{"formula": "tetragonal PbNi₂LaSi", "sg": "I4mm, #107", "xc": "DFT-PBEsol", "average volume per atom [Å^3/atom]": 18.6}
{"formula": "calcite-type GaBO3", "sg": "R-3c", "case": "-1.5% biaxial strain in the (0001) plane", "xc": "DFT-PBE", "average volume per atom [Å^3/atom]": 8.8, "experiment": "unstrained GaBO3 (R-3c): volume 8.53 Å³/atom (100 K, diffraction)"}
{"formula": "PbSiAs2", "sg": "R3m", "xc": "rVV10", "average volume per atom [Å^3/atom]": 29.9}
{"formula": "trigonal AgKBr₂", "sg": "P3̄m1, #164", "case": "+0.75% biaxial strain in the (0001) plane", "xc": "CHGNet 0.3.0 (machine-learned potential)", "average volume per atom [Å^3/atom]": 30.4}
{"formula": "Ga2InN3", "sg": "P-3m1", "xc": "DFT-PBE", "average volume per atom [Å^3/atom]": 10.8}
{"formula": "hexagonal V₂Cu₃Sb₄", "sg": "P6₃/mmc, #194", "case": "-0.75% uniaxial strain along [1-100]", "xc": "RPBE", "average volume per atom [Å^3/atom]": 19.7}
{"formula": "TiSi", "sg": "Cmmm", "case": "+1.5% biaxial strain in the (001) plane", "xc": "LAK", "average volume per atom [Å^3/atom]": 15.0}
{"formula": "magnesium metagermanate ilmenite", "xc": "MACE-MPA-0 (machine-learned potential)", "average volume per atom [Å^3/atom]": 10.1, "experiment": "volume 9.67 Å³/atom (diffraction)"}
{"formula": "monoclinic ordered ReSe₀.₇₅Te₁.₂₅", "sg": "Pm, #6", "xc": "rev-vdW-DF2", "average volume per atom [Å^3/atom]": 23.5}
{"formula": "orthorhombic CdAu₄K₂S₄", "sg": "Ibam, #72", "case": "+0.5% biaxial strain in the (010) plane", "xc": "DFT-PBE", "average volume per atom [Å^3/atom]": 26.1, "experiment": "unstrained CdAu4K2S4 (Ibam): volume 24.60 Å³/atom (diffraction)"}
{"formula": "4H-SiC", "sg": "P63mc", "case": "-1.6% uniaxial strain along [0001]", "xc": "Tersoff (force field)", "average volume per atom [Å^3/atom]": 10.2, "experiment": "unstrained SiC (R3m): volume 10.35 Å³/atom (diffraction)"}
{"formula": "rock-salt lithium chloride", "sg": "Fm3̄m, #225", "case": "+2% biaxial strain in the (110) plane", "xc": "PET-OMAD-S (machine-learned potential)", "average volume per atom [Å^3/atom]": 16.7, "experiment": "unstrained LiCl (Fm-3m): volume 17.00 Å³/atom (diffraction)"}
{"formula": "rhombohedral ordered Cd₀.₄Zn₀.₆S₀.₈Se₀.₂", "sg": "R3m, #160", "case": "-2.4% biaxial strain in the (0001) plane", "xc": "PET-OMat-S (machine-learned potential)", "average volume per atom [Å^3/atom]": 22.4}
{"formula": "trigonal Ge₇C", "sg": "P3m1, #156", "case": "-1.6% biaxial strain in the (0001) plane", "xc": "GFN1-xTB (tight binding)", "average volume per atom [Å^3/atom]": 21.0}
{"formula": "monoclinic ordered Mg₀.₂₅Cd₀.₂₅Zn₀.₅Se", "sg": "Pm, #6", "case": "+0.8% biaxial strain in the (001) plane", "xc": "DFT-PBE", "average volume per atom [Å^3/atom]": 26.2}
{"formula": "TaNbMo2Al12", "sg": "Pmmm", "case": "-1.2% uniaxial strain along [100]", "xc": "DFT (r2SCAN)", "average volume per atom [Å^3/atom]": 15.2}
{"formula": "orthorhombic GaB₅N₄P₂", "sg": "Amm2, #38", "case": "at 1 GPa", "xc": "PBE+D3(BJ)", "average volume per atom [Å^3/atom]": 11.6}
{"formula": "ScAlN2", "sg": "Cm", "xc": "DFT (r2SCAN)", "average volume per atom [Å^3/atom]": 9.9}
{"formula": "trigonal K₁.₅Na₀.₅CrO₄", "case": "at 1.5 GPa", "xc": "PET-OMat-S (machine-learned potential)", "average volume per atom [Å^3/atom]": 15.9, "experiment": "K1.5Na0.5CrO4 (P-3m1) at ambient pressure: volume 15.97 Å³/atom (diffraction)"}
{"formula": "tetragonal PtAl₂ (platinum dialuminide)", "sg": "P4/mmm, #123", "xc": "revPBE", "average volume per atom [Å^3/atom]": 18.1, "experiment": "PtAl2 (Fm-3m): volume 17.20 Å³/atom (diffraction)"}
{"formula": "trigonal Zn₂PCl", "sg": "P3m1, #156", "case": "+3% biaxial strain in the (0001) plane", "xc": "PBEsol+D3(BJ)", "average volume per atom [Å^3/atom]": 21.3}
{"formula": "trigonal ZrHf₂BC₂", "sg": "P3m1, #156", "xc": "DFT-PBE", "average volume per atom [Å^3/atom]": 13.2}
{"formula": "monoclinic TiNbSiGe", "sg": "Pm, #6", "xc": "DFT (LDA)", "average volume per atom [Å^3/atom]": 15.1}
{"formula": "rhombohedral SnTiBiNaO₆", "sg": "R3, #146", "case": "-2% uniaxial strain along [11-20]", "xc": "PET-OMat-S (machine-learned potential)", "average volume per atom [Å^3/atom]": 12.6}
{"formula": "shandite-type Sn₂Ni₃S₂", "sg": "R3̄m, #166", "xc": "PET-OMat-S (machine-learned potential)", "average volume per atom [Å^3/atom]": 16.6, "experiment": "volume 16.19 Å³/atom (diffraction)"}
{"formula": "rhombohedral ordered NaLiS₀.₅Se₀.₅", "sg": "R3m, #160", "xc": "DFT-PBE", "average volume per atom [Å^3/atom]": 21.3}
{"formula": "tetragonal ordered Zr₀.₅Ti₀.₅S₂", "sg": "P4̄m2, #115", "case": "at 2 GPa", "xc": "PET-OMat-S (machine-learned potential)", "average volume per atom [Å^3/atom]": 19.2}
{"formula": "orthorhombic ordered Mg₀.₅Zn₀.₅O", "sg": "Pmmn, #59", "case": "-2% biaxial strain in the (010) plane", "xc": "rigid-ion Morse (force field)", "average volume per atom [Å^3/atom]": 9.1}
{"formula": "beta-gallium(II) selenide", "sg": "P6₃/mmc, #194", "xc": "PBE+D4", "average volume per atom [Å^3/atom]": 24.2, "experiment": "volume 24.13 Å³/atom (diffraction)"}
{"formula": "hexagonal rubidium antimonide", "sg": "P6₃/mmc, #194", "case": "+1.2% biaxial strain in the (0001) plane", "xc": "DFT-PBEsol", "average volume per atom [Å^3/atom]": 48.6}
{"formula": "InGa2As3", "sg": "P3m1", "case": "-0.8% biaxial strain in the (10-10) plane", "xc": "vdW-DF-C09", "average volume per atom [Å^3/atom]": 24.9}
{"formula": "trigonal Ag₆Au₅Sb₃", "sg": "P3m1, #156", "xc": "SevenNet-0 (machine-learned potential)", "average volume per atom [Å^3/atom]": 20.4}